Simulation summary

[DFT-PBEsol] high-temperature clinoenstatite (MgSiO3) (space group C2/c), +1% uniaxial strain along [010]: cell volume per atom = 10.9 Å^3/atom; vs observed: unstrained MgSiO3 (Pbca): volume 10.39 Å³/atom (diffraction)
[DFT-PBE] GeSi2 (space group P3m1), -2% uniaxial strain along [0001]: calculated band gap = 0.43 eV
[DFT-PBEsol] ZnPb4Se5 (space group I-4m2): formation energy per atom = -0.31 eV atom⁻¹
[DFT-PBEsol] AlO₃Sc (space group C2/m): cell volume per atom = 11.2 Å^3/atom; vs observed: AlO3Sc (Pnma): volume 9.30 Å³/atom (293 K, diffraction)
[DFT-HSE06] Al₄AsBa₂P₃ (space group P2₁), ε_[100] = -1%, uniaxial (remark: doubtful: it includes the strain energy of another functional's geometry): E_strain = -0.273 meV per atom
[DFT-PBE] FePt (space group Pm3̄m) (remark: not the ground state): N(E) within ~0.2 eV of EF = 1.384 states/eV per atom, Fermi velocity averaged over the Fermi surface = 3.190 10⁵ m/s, DOS spin polarization near EF = -79.36 %, largest local spin magnetic moment μ_spin = 2.997 μB; vs observed: FePt (CuAuI type, P4/mmm): ordered moment 2.8 μB (for Fe, 300 K, ordered, moment parallel to c, neutron diffraction)
[DFT-r2SCAN] CHf₃N₂ (space group P3̄m1): N(E) within ~0.2 eV of EF = 0.262 states/eV per atom
[PBE+U] CaHf₂O₆Sr (space group Imm2) (remark: without LO-TO splitting): highest optical phonon frequency at Γ = 792 1/cm
[DFT-PBE] Co₃Pd₃Zr₂ (space group P6₃/mmc): unit-cell parameter a = 5.529 Å, cell length c = 8.979 Å
[DFT-PBE] CO₄Si (space group P4/nbm) (remark: without LO-TO splitting): highest optical phonon frequency at Γ = 1063 1/cm
[DFT-PBEsol] MgAgZnGe (space group F-43m), on the lattice of MgAgZnSn: calculated band gap = 0.00 eV
[PBE0+D3(BJ)] BiScAl2O6 (space group P21/c), on the lattice of LuScAl2O6: calculated band gap = 3.83 eV